Calculated properties

formula	symmetry	system	theory	theoretical minimum direct energy gap [eV]	experiment
ordered Ge₀.₇₅Si₀.₂₅O₂	C2/m	-	HSE06@PBE	4.151	-
GaB₂PAs₂	P3m1	-	r²SCAN	1.577	-
cubic SrTiO₃	Pm3̄m	-	B3LYP	3.913	smallest direct gap = 3.74 eV (photoelectrolysis quantum efficiency)
HfSi₃O₈	Cmmm	-	GW (G0W0@PBEsol)	5.604	-
CuTaS₃	Pnma	+2% biaxial strain in the (001) plane, other dimensions held	optB88-vdW	0.546	CuTaS3 (Pnma): optical gap = 1.0 eV (roughly, at an unstated temperature, by diffuse reflectance, on a powder)
TlO₄Cl	F4̄3m	-	GGA-PBEsol	4.512	-
Sn4Se3Te	P4mm	on the lattice of Pb4Se3Te	HSE	0.468	-
GaAl₂P₃	C222	-2% biaxial strain in the (010) plane	LDA	1.317	-